optB88-vdW gives La2Ru3CoZn4 (space group P-4m2) (remark: doubtful) a spin polarisation near the Fermi level of -34.14 %.
Experiment gives unstrained La2Fe2O3S2 (anti-Sr2MnO2Mn2Sb2 type, tetragonal, I4/mmm) an ordered moment of 3.3 μB (for Fe, 1.8 K, neutron powder diffraction). DFT-r2SCAN gives La2Fe2O3S2 (space group I4/mmm, #139) (+2.4% uniaxial strain along [110], other dimensions held) a spin polarisation near the Fermi level of -99.95 %, a largest spin moment on one atom of 3.555 μB, an energy relative to the unstrained cell of 5.617 meV/atom and a uniaxial stress, positive in tension of 4.785 GPa.
DFT-r2SCAN predicts that ErZrBi (space group P4/nmm) (at 6 GPa) has a spin polarisation near the Fermi level of -67.37 % and a largest spin moment on one atom of 2.572 μB.
r²SCAN+rVV10 predicts that Ta2WVTe8 (space group P3m1) (-0.8% biaxial strain in the (0001) plane) has a spin polarisation near the Fermi level of 7.04 %, a largest spin moment on one atom of 1.248 μB and a mean in-plane stress, positive in tension of -1.170 GPa.
DFT-PBEsol predicts that ordered NbReS0.5Te3.5 (space group P3m1, #156) (remark: doubtful) has a spin polarisation near the Fermi level of 4.20 %.
DFT-r2SCAN predicts that Ba2SrFe3O9 (space group P-3m1, #164) (+0.75% shear strain between [11-20] and [1-100]) has a spin polarisation near the Fermi level of 31.39 %, a largest spin moment on one atom of 3.406 μB and a shear stress of 0.788 GPa.
DFT-PBEsol predicts that ScTi4Tl5 (space group P4/mmm, #123) has a spin polarisation near the Fermi level of 6.58 %.
DFT-PBEsol predicts that MnCoPd2Ni8 (space group P-1, #2) (+1.6% biaxial strain in the (001) plane) has a spin polarisation near the Fermi level of -51.00 %, a largest spin moment on one atom of 3.342 μB, an energy relative to the unstrained cell of 6.928 meV/atom and a mean in-plane stress, positive in tension of 5.902 GPa.
DFT-r2SCAN gives TiNbCo5Ni (space group Pmm2, #25) (remark: doubtful) a spin polarisation near the Fermi level of -88.84 % and a largest spin moment on one atom of 1.365 μB.
DFT-r2SCAN gives ordered RhCoHgAl0.75Ga0.25 (space group P-43m, #215) (at 6 GPa) a spin polarisation near the Fermi level of -27.83 % and a largest spin moment on one atom of 1.433 μB.
DFT-PBEsol gives In4MnPd5 (space group P4/mmm, #123) (on the lattice of Mg4MnPd5) a spin polarisation near the Fermi level of -12.88 %.
BEEF-vdW gives Hf2Mn3Fe (space group R-3m, #166) (+2.25% biaxial strain in the (10-10) plane) a spin polarisation near the Fermi level of 12.11 % and a largest spin moment on one atom of 1.634 μB.
DFT-PBEsol predicts that Li2MgCoN2 (space group R3m, #160) (remark: not the ground state; doubtful) has a spin polarisation near the Fermi level of -22.48 %.
DFT-PBEsol gives Ti5Al3 (space group I4/mcm, #140) a spin polarisation near the Fermi level of -5.26 % and a largest spin moment on one atom of 0.371 μB.
DFT (LDA) gives TiFeSi2 (space group Fm-3m, #225) (on the lattice of MnFeSi2) a spin polarisation near the Fermi level of 41.90 %.
Measurements on unstrained Fe3Ga (Fm-3m) find an ordered moment of 1.7 μB (for Fe). DFT-r2SCAN predicts that D019 Fe3Ga (space group P6_3/mmc, #194) (-2% biaxial strain in the (0001) plane) has a spin polarisation near the Fermi level of -38.84 % and a largest spin moment on one atom of 2.486 μB.
DFT-r2SCAN gives Zr2TaMn3 (space group P4/mmm, #123) (-0.8% uniaxial strain along [001]) (remark: doubtful) a spin polarisation near the Fermi level of -37.14 %.
DFT (LDA) predicts that HfFe2Al (space group Fm-3m, #225) (+2% uniaxial strain along [110]) (remark: doubtful: the smearing may have much effect on the result) has a spin polarisation near the Fermi level of -48.10 % and a largest spin moment on one atom of 0.380 μB.
r²SCAN+rVV10 predicts that Co2Ga2Se5 (space group P-3m1, #164) (at 3 GPa) has a spin polarisation near the Fermi level of 99.37 % and a largest spin moment on one atom of 1.148 μB.
r²SCAN+D3(BJ) gives VClBr3 (space group Pmn2_1, #31) (at 1 GPa) a spin polarisation near the Fermi level of 100 %.
DFT-r2SCAN gives K3NiO2 (space group P42/mnm) (-2% biaxial strain in the (110) plane) a spin polarisation near the Fermi level of -100 % and a largest spin moment on one atom of 0.789 μB.
DFT-PBEsol predicts that Ru3Co3Ni (space group I4mm, #107) (-4.5% biaxial strain in the (001) plane) has a spin polarisation near the Fermi level of -7.91 %, a largest spin moment on one atom of 1.104 μB, an energy relative to the unstrained cell of 69.86 meV/atom and a mean in-plane stress, positive in tension of -22.92 GPa.
DFT-PBEsol gives MnFe3In4 (space group P4/mmm, #123) a spin polarisation near the Fermi level of -64.65 %, a largest spin moment on one atom of 2.983 μB, an orbital moment of the most magnetic element of 0.023 μB, a shear modulus (Hill average) of 37.49 GPa, a Young's modulus (Hill average) of 100.3 GPa and an elastic constant C11 of 166.6 GPa.
DFT-PBEsol predicts that CeCoSi (space group P4/nmm, #129) (+0.75% uniaxial strain along [001]) has a spin polarisation near the Fermi level of 76.75 %, a largest spin moment on one atom of 0.630 μB, an energy relative to the unstrained cell of 0.124 meV/atom and a uniaxial stress, positive in tension of 0.514 GPa.